Within HSE06 hybrid DFT, a two-dimensional (2D) nanosheet of gray As (space group R-3m) (1 monolayer) is found to have a calculated minimum direct energy gap of 2.827 eV. Experimentally, bulk As (orthorhombic, Cmce) has a band gap of 0.3 eV (approximate, electrical gap, conductivity vs temperature).

A two-dimensional (2D) nanosheet of HfSSe (space group P2_1/m) (1 monolayer) was studied in HSE06@PBE, where its calculated minimum direct energy gap equals 1.761 eV.

The (11-20) surface of ordered In0.5Ga0.5N (space group R3m) (10.1 Å thick) was studied in HSE06@PBE, where its calculated minimum direct energy gap equals 1.554 eV. In the lab, In0.5Ga0.5N (alloy, wurtzite, P63mc) shows a band gap of 1.75 eV (film, 295 K, optical absorption).

The (11-20) surface of BeZn2S2Se (space group P3m1) (7.5 Å film) was studied in HSE06@PBE, where its calculated minimum direct energy gap equals 3.673 eV.

The (11-20) surface of CdZnSe2 (space group R3m) (8.3 Å film) was studied in HSE06@PBE, where its calculated minimum direct energy gap equals 2.424 eV. When bulk CdZnSe2 (alloy, F-43m) is measured, the band gap is 2.1 eV (experimental value quoted from Adachi's 2009 compilation).

Within PBE0@PBE, ordered Ga0.5Al0.5P0.5Sb0.5 (space group R3m) is found to have a calculated minimum direct energy gap of 1.687 eV.

Within GGA-PBE, the (100) surface of In3PAs2 (space group Imm2) (8.5 Å thick) is found to have a calculated minimum direct energy gap of 1.040 eV. As measured, bulk In3PAs2 (alloy, F-43m) has a band gap of 0.7 eV (0 K, transmission edge and photoluminescence).

The (110) surface of copper thallium selenide CuTlSe2 (space group I-42d) (8.3 Å thick) was studied in GGA-PBE, where its calculated minimum direct energy gap equals 0.241 eV.

The (110) surface of antifluorite Na2Te (10.2 Å thick) was studied in rSCAN, where its calculated minimum direct energy gap equals 2.582 eV.

HfO2 (space group Pca21) was studied in HSEsol, where its calculated minimum direct energy gap equals 6.181 eV. Measurements on HfO2 (phase not stated) find a smallest direct gap of 5.9 eV.

Within PBE0@PBE, GeSi2N4 (space group P2_1/m) is found to have a calculated minimum direct energy gap of 5.899 eV.

A two-dimensional (2D) nanosheet of ordered Sn0.5Ge0.5Se0.5Te0.5 (space group Pm) (1 monolayer) was studied in HSE06@PBE, where its calculated minimum direct energy gap equals 1.154 eV.

The (11-20) surface of MgCdSTe (space group P3m1) (6.5 Å film) was studied in HSE06@PBE, where its calculated minimum direct energy gap equals 2.881 eV.

The (11-20) surface of InAlSb2 (space group R3m) (9.1 Å film) was studied in DFT-LDA, where its calculated minimum direct energy gap equals 0.986 eV.

Within PBE+D4, the (010) surface of gold oxide Au2O3 (space group Fdd2) (9.6 Å thick) is found to have a calculated minimum direct energy gap of 0.275 eV.

Within HSEsol, Al2PAs (space group P3m1) is found to have a calculated minimum direct energy gap of 2.572 eV.